Computed values

Task: estimate the r²SCAN+rVV10 result for Mg5CdAs (P4/mmm, #123).
Answer: formation energy -0.18 eV/atom

Task: estimate the r2SCAN result for zirconium oxysulfate (I-4m2, #119).
Answer: formation energy -2.36 eV/atom

Task: estimate the r2SCAN result for orthorhombic lithium selenogallate.
Answer: formation energy -1.06 eV/atom

Q: What does r2SCAN give for RbAc2CuTeSe3 (R3m, #160)?
A: The formation energy is -1.70 eV/atom.

Task: estimate the PBEsol result for ordered Mg0.2Hg0.8 (Im-3m, #229).
Answer: formation energy -0.02 eV/atom
Measurements on MgHg4 (phase not stated) find a formation enthalpy of -17.3 kcal/mol.

Q: What does r²SCAN+D4 give for Ge(OH)F (P212121, #19)?
A: The formation energy is -1.53 eV/atom.

Q: What does r2SCAN give for chalcopyrite AGS?
A: The formation energy is -0.63 eV/atom.
As measured, AgGaS2 (I-42d) has a formation enthalpy of -302.8 kJ/mol (298 K, EMF).

Task: estimate the PBEsol result for UB2O6 (C2/c).
Answer: formation energy -2.70 eV/atom
Measurements on it find a formation enthalpy of -2543 kJ/mol (298.15 K, reaction calorimetry).

Q: What does r²SCAN+rVV10 give for KSn2S4 (R-3m)?
A: The formation energy is -0.74 eV/atom.

Q: What does r²SCAN+rVV10 give for SnNbCl7 (Cm, #8)?
A: The formation energy is -1.42 eV/atom.

Q: What does r2SCAN give for TmNi2In (Fm-3m, #225)?
A: The formation energy is -0.43 eV/atom.

Task: estimate the PBEsol result for Ca2ZnAl3 (R-3m).
Answer: formation energy -0.32 eV/atom